## cubic Cs2AgNdCl6 in Fm-3m, cubic
HSE results
remark: 4f levels left out
calculated energy band gap: 5.2 eV

## triclinic Mg2S2Cl3 in P-1, triclinic
HSE results
calculated energy band gap: 3.1 eV

## Cu2WTe4 in Pban
HSE results
calculated energy band gap: 1.0 eV

## orthorhombic Cu4CdZnGe2O8 in Pbcm, orthorhombic
HSE results
calculated energy band gap: 1.8 eV

## orthorhombic Fe2C7O7S2 in Pnma, orthorhombic
HSE results
calculated energy band gap: 3.6 eV

## triclinic Zn11SnTe8Se4 in P1, triclinic
DD-r2SCANH with spin-orbit coupling results
calculated energy band gap: 2.0 eV

## tetragonal CsRb(SH)(SeH) in P4, tetragonal
HSE results
calculated energy band gap: 4.3 eV

## tetragonal HgAl2Te4 in I-42m, tetragonal
r²SCAN results
calculated energy band gap: 1.5 eV

## tetragonal NiTiF8 in P-42_1m, tetragonal
HSE results
calculated energy band gap: 3.4 eV

## hexagonal Nb4CuC2 in P6_3/mmc, hexagonal
r²SCAN results
calculated energy band gap: 0.0 eV

## tetragonal Hf3Os2Pd2 in I4/mmm, tetragonal
GGA-PBEsol results
calculated energy band gap: 0.0 eV

## tetragonal ZnGa2SiAs4 in I-42m, tetragonal
HSE results
calculated energy band gap: 1.6 eV

## monoclinic Ag2Au8Al in C2/m, monoclinic
r²SCAN results
calculated energy band gap: 0.0 eV

## marcasite FeTe2
r²SCAN results
calculated energy band gap: 0.4 eV
measured: band gap 0.35 eV (electrical transport)

## Ge3Sb2O9 in P63/m
HSE results
calculated energy band gap: 4.5 eV

## W18MoNS34 in P3m1
r2SCAN+rVV10 results
calculated energy band gap: 0.6 eV